When CuGdGe2Mn (I-4m2, #119) ((100)-plane biaxial strain: -2.4%) is calculated with SevenNet-l3i5 (machine-learned potential) (remark: without LO-TO splitting), the highest optical phonon frequency at Γ is 230 cm^-1. We ran GGA-PBEsol on C4Mo2SiV (P3m1, #156) (remark: without LO-TO splitting) and found that its highest optical phonon frequency at Γ is 817 cm^-1. We ran r²SCAN on BrCl4ITl2Zr (Cm, #8) ((001)-plane biaxial strain: +3%) (remark: without LO-TO splitting) and found that its highest optical phonon frequency at Γ is 301 cm^-1. When GaNiPdTi (F-43m, #216) is calculated with HSE12s (remark: without LO-TO splitting), the highest optical phonon frequency at Γ is 235 cm^-1. We ran HSE12s on CSi3 (P-3m1, #164) (uniaxial [11-20] strain of +2%) (remark: without LO-TO splitting) and found that its highest optical phonon frequency at Γ is 785 cm^-1. When AgF6K (R-3m, #166) (under an applied pressure of 4.5 GPa) is calculated with DFT-LDA (remark: without LO-TO splitting), the highest optical phonon frequency at Γ is 657 cm^-1. We ran GGA-PBEsol on NbRuSi (P-6m2) (+3% biaxial strain in the (10-10) plane, other dimensions held) (remark: without LO-TO splitting) and found that its highest optical phonon frequency at Γ is 347 cm^-1. We ran GGA-PBEsol on As3Ba2Fe2PRh2 (C2, #5) (remark: without LO-TO splitting) and found that its highest optical phonon frequency at Γ is 409 cm^-1. When W4GaGeC2 (P-6m2) is calculated with PET-OMat-S (machine-learned potential) (remark: without LO-TO splitting), the highest optical phonon frequency at Γ is 585 cm^-1. When SrAl2Te4 (I422) is calculated with PET-OMAD-S (machine-learned potential) (remark: without LO-TO splitting), the highest optical phonon frequency at Γ is 337 cm^-1. When Al2GeS (I-42d, #122) is calculated with PBE0+SOC (remark: without LO-TO splitting), the highest optical phonon frequency at Γ is 404 cm^-1. We ran SevenNet-l3i5 (machine-learned potential) on MoNbSi4 (C2/m, #12) (under an applied pressure of 1.5 GPa) (remark: without LO-TO splitting) and found that its highest optical phonon frequency at Γ is 460 cm^-1. We ran SOGGA on CGeSi10 (P3m1, #156) (remark: without LO-TO splitting) and found that its highest optical phonon frequency at Γ is 720 cm^-1. When Hf2S3Se3Zr (P3m1, #156) (under an applied pressure of 0.5 GPa) is calculated with HSE06+D3 (remark: without LO-TO splitting), the highest optical phonon frequency at Γ is 339 cm^-1. When CaIn2La4N2Sr (I4/mmm, #139) (uniaxial [110] strain of +1.2%) is calculated with GGA-PBEsol (remark: without LO-TO splitting), the highest optical phonon frequency at Γ is 369 cm^-1. When Au2Pt (C2/m, #12) (uniaxial [100] strain of -2.4%) is calculated with r²SCAN (remark: without LO-TO splitting), the highest optical phonon frequency at Γ is 162 cm^-1. When Be2GeP4Sn (I-4, #82) is calculated with PET-OMAD-S (machine-learned potential) (remark: without LO-TO splitting), the highest optical phonon frequency at Γ is 608 cm^-1. When stannite Cu2SiTe4Zn (I-42m, #121) (uniaxial [110] strain of +0.75%) is calculated with PET-OMAD-S (machine-learned potential) (remark: without LO-TO splitting), the highest optical phonon frequency at Γ is 340 cm^-1. When Co4MnTi3 (Im-3m, #229) is calculated with GGA-PBEsol (remark: without LO-TO splitting), the highest optical phonon frequency at Γ is 312 cm^-1. We ran HSE on SnTaV (Imma, #74) (lattice fixed to that of TaVGa) (remark: without LO-TO splitting) and found that its highest optical phonon frequency at Γ is 502 cm^-1. When BBrCd2ClO3Rb (R3, #146) is calculated with r²SCAN (remark: without LO-TO splitting), the highest optical phonon frequency at Γ is 1241 cm^-1. When GaHgS2 (I4/mcm, #140) is calculated with r²SCAN (remark: without LO-TO splitting), the highest optical phonon frequency at Γ is 352 cm^-1. When famatinite Cu3SbS4 (I-42m) (+2% uniaxial strain along [100]) is calculated with GGA-PBEsol (remark: without LO-TO splitting), the highest optical phonon frequency at Γ is 304 cm^-1. Experimentally, Cu3SbS4 (I-42m) has a highest zone-centre phonon of 340 cm⁻¹ (nanostructure, micro-Raman). We ran r²SCAN on C3In2N6 (C2/m, #12) (+3% strain along [100], no Poisson relaxation) (remark: without LO-TO splitting) and found that its highest optical phonon frequency at Γ is 2105 cm^-1.